[r²SCANh] RbTiO(PO4) (Pna21): computed minimum vertical gap between the valence and conduction bands = 4.51 eV [measured: optical gap 3.35 eV (along b, polarized transmission)]
[revTPSS] Co2Al5 (P63/mmc): enthalpy of formation = -0.43 eV atom⁻¹ [measured: formation enthalpy -290 kJ/mol (experimental value quoted from de Boer et al.)]
[PBE] C15 YFe2: volume per atom = 16.0 Å3/atom
[HSE06+D3] NaSmP2S6 (P21/c, no. 14) (remark: 4f levels left out): computed energy gap = 3.76 eV
[HSEsol] scheelite calcium tungstate: maximum phonon frequency at Γ with the non-analytical term correction = 957 cm^-1
[rev-vdW-DF2] K2WO4 (C2/m): unit-cell edge length a = 12.371 Å, unit-cell parameter b = 6.089 Å, unit-cell edge length c = 7.543 Å, lattice parameter β = 115.70 ° [measured: a = 12.39, b = 6.105, c = 7.56 Å (crystal structure determination, on the paper's own axes)]
[r2SCAN] β-NaFeO2-type zinc germanium nitride: enthalpy of formation = -0.30 eV atom⁻¹
[BLYP] orthorhombic calcium stannate: enthalpy of formation = -2.25 eV atom⁻¹